First-principles data

At the r2SCAN level, In2RuZr6 (space group P-62m) shows a bulk elastic modulus of 106 GPa.

At the PET-OMat-S (machine-learned potential) level, In2SnGeTe4 (space group P2/m) shows a bulk elastic modulus of 42 GPa.

According to SevenNet-l3i5 (machine-learned potential), Al5Cu2NiRh2 (space group Cm) has a bulk elastic modulus of 136 GPa.

According to PBEsol, In2Ga2PSb3 (space group P-4m2) (on the lattice of In2Al2PSb3) has a bulk elastic modulus of 49 GPa.

According to HSE06, Ag6CaSb2 (space group P4/mmm) has a bulk elastic modulus of 59 GPa.

At the PBEsol level, ScGaInAlN4 (space group Pm) shows a bulk elastic modulus of 165 GPa.

According to EAM (force field), Au5Co (space group P4/mmm) has a bulk elastic modulus of 172 GPa.

At the LDA level, strontium hexafluorogermanate (space group R-3) (remark: doubtful: it relaxed to a cell whose proportions differ from the given one's by over 8%) shows a bulk elastic modulus of 51 GPa.

According to MACE-MPA-0 (machine-learned potential), In6CN2 (space group C2/m) has a bulk elastic modulus of 72 GPa.

According to r2SCAN, AlCuCoRu (space group P4mm) has a bulk elastic modulus of 195 GPa.

According to MACE-MPA-0 (machine-learned potential), Ti3Pt3Si2Ge (space group P-6) has a bulk elastic modulus of 163 GPa.

According to MACE-MPA-0 (machine-learned potential), GaBiO4 (space group Cmmm) has a bulk elastic modulus of 150 GPa.

At the MACE-MPA-0 (machine-learned potential) level, Ba2SrAlO (space group P4/mmm) (on the lattice of Ba2SrInO) shows a bulk elastic modulus of 32 GPa.

According to MACE-MPA-0+D3(BJ) (machine-learned potential), In6NP3As2 (space group Pm) has a bulk elastic modulus of 70 GPa.

At the PBEsol level, Be4Hg2Se3Te3 (space group P3m1) shows a bulk elastic modulus of 57 GPa.

At the MACE-MPA-0+D3(BJ) (machine-learned potential) level, In2ZnCu2Se5 (space group Cm) shows a bulk elastic modulus of 61 GPa.

Measurements on HfN (Fm-3m) find a bulk modulus of 260 GPa. At the MACE-MPA-0 (machine-learned potential) level, hafnium nitride (space group P63/mmc) (started as P63/mmc) shows a bulk elastic modulus of 271 GPa.

At the PBEsol level, HfMgTi2Sb2 (space group I4mm) shows a bulk elastic modulus of 93 GPa.

At the rVV10 level, C2N2Se3 (space group Pnma) (on the lattice of C2N2S3) shows a bulk elastic modulus of 31 GPa.

According to PET-OMat-S (machine-learned potential), Pt6Cu2Zn (space group Fmmm) (on the lattice of Au6Cu2Zn) has a bulk elastic modulus of 114 GPa.

According to optPBE-vdW, HfSe2 (space group P63/mmc) has a bulk elastic modulus of 32 GPa.

At the PET-OMAD-S (machine-learned potential) level, Mg2Au4Y (space group I4/mmm) shows a bulk elastic modulus of 98 GPa.

At the r2SCAN level, In5BP3Sb3 (space group P3m1) shows a bulk elastic modulus of 58 GPa.

According to EAM (force field), CoPt2Ni9 (space group P4/mmm) has a bulk elastic modulus of 200 GPa.